Simulation summary

Experimentally, Al1 H4 Na1 (I41/a) has a highest zone-centre phonon of 1762 cm⁻¹ (Raman). Calculations on Al1 H4 Na1 in No. 88 with HSE06 (remark: without LO-TO splitting) yield a maximum zone-center phonon frequency (no LO-TO splitting) of 1810 cm⁻¹.
With r2SCAN+rVV10, we obtain for Al2 Li1 Te4 Tl1 in No. 97 (remark: without LO-TO splitting) a maximum zone-center phonon frequency (no LO-TO splitting) of 343 cm⁻¹.
Calculations on Ca1 F3 Li1 in No. 221 with r2SCAN (remark: without LO-TO splitting) yield a maximum zone-center phonon frequency (no LO-TO splitting) of 589 cm⁻¹.
With r2SCAN, we obtain for Li7O2BrCl2 in I4/mmm (remark: without LO-TO splitting) a maximum zone-center phonon frequency (no LO-TO splitting) of 606 cm⁻¹.
With r2SCAN, we obtain for LuGeF7 in P21 (remark: without LO-TO splitting) a maximum zone-center phonon frequency (no LO-TO splitting) of 685 cm⁻¹.
With r2SCAN, we obtain for Ag1 In1 Pb2 S4 in No. 12 (remark: without LO-TO splitting) a maximum zone-center phonon frequency (no LO-TO splitting) of 267 cm⁻¹.
With r2SCAN, we obtain for H1 O2 Sm1 in No. 4 (remark: without LO-TO splitting) a maximum zone-center phonon frequency (no LO-TO splitting) of 3800 cm⁻¹.
With r2SCAN+rVV10, we obtain for Cl5 Rb1 in No. 8 (remark: without LO-TO splitting) a maximum zone-center phonon frequency (no LO-TO splitting) of 457 cm⁻¹.